We ran r2SCAN+rVV10 on the 197Au Mössbauer spectrum of SrBiAuTe3 [P2_1/m, No. 11] and found that its quadrupole splitting ΔEQ of Au is -0.57 mm/s, its electric field gradient (EFG) Vzz at gold nuclei is -4.95 ×10²¹ V/m² and its Au-site field-gradient asymmetry parameter is 0.74.
When Ta4AuC3 [P6_3/mmc, No. 194] is calculated with r2SCAN, the universal elastic anisotropy (AU) is 0.19.
We ran G0W0@PBE on chalcopyrite AgInTe2 (geometry: r2SCAN-rVV10) and found that its calculated bandgap energy is 0.81 eV. Experimentally, it has a band gap of 0.96 eV.
We ran r2SCAN on non-crystalline S73Sb27 and found that its ε(0) is 12.599.
When RbCeAuS3 [Cmcm, No. 63] is calculated with r2SCAN+rVV10, the electric field gradient (EFG) Vzz at gold nuclei is -16.8 ×10²¹ V/m², the Au-site field-gradient asymmetry parameter is 0.18, the magnitude of the Au quadrupole coupling constant is 223 MHz and the highest ν_NQR(Au) is 112 MHz.
We ran r2SCAN + spin-orbit coupling on holes in BaMg2Sn2 [P4/nmm] (remark: The undoped crystal's own electrons and holes change the coefficient by 10 μV/K or more up to 10²¹ per cm³ at 300 K, up to 10²¹ at 600 K and up to 10²¹ at 900 K, and the second set's often at heavier doping and lower temperature too. Those values, of which some even have their sign reversed, hang on the overlap, and on giving electrons and holes the same relaxation time. r2SCAN can close a real gap. HSE06 gives these bands no gap) and found that its S (600 K, doping 1e+18 cm⁻³) is 3 μV K⁻¹ and its S (600 K, doping 1e+19 cm⁻³) is 3 μV K⁻¹.
When BiTeBr on BiOBr is calculated with r2SCAN+rVV10, the interface dipole energy is 0.015 eV.
We ran r2SCAN on TaNiIr2 [P4/mmm] and found that its electric field gradient (EFG) Vzz at iridium nuclei is 14.4 ×10²¹ V/m², its Ir-site field-gradient asymmetry parameter is 0.23, its magnitude of the Ir quadrupole coupling constant is 284 MHz and its highest ν_NQR(Ir) is 143 MHz.
When the 193Ir Mössbauer spectrum of TiRuIr2 [P4/mmm] is calculated with r2SCAN, the quadrupole splitting ΔEQ of Ir is 1.09 mm/s, the electric field gradient (EFG) Vzz at iridium nuclei is 6.51 ×10²¹ V/m² and the Ir-site field-gradient asymmetry parameter is 0.74.
We ran r2SCAN with HSE06 band edges on V on Pt's site in BaSm2PtO5 [P4/mbm] (remark: further charges may be stable) and found that its unpaired-spin count for q = -3 is 2.
We ran r2SCAN on Ba3Gd2IrO9 [P-3m1, No. 164] and found that its electric field gradient (EFG) Vzz at iridium nuclei is 1.52 ×10²¹ V/m² and its Ir-site field-gradient asymmetry parameter is 0.00.
When Ge3TeSe2 [P3m1, No. 156] is calculated with HSE06 + spin-orbit coupling, the Seebeck coefficient along a at zero doping and T = 900 K is 15 μV K⁻¹.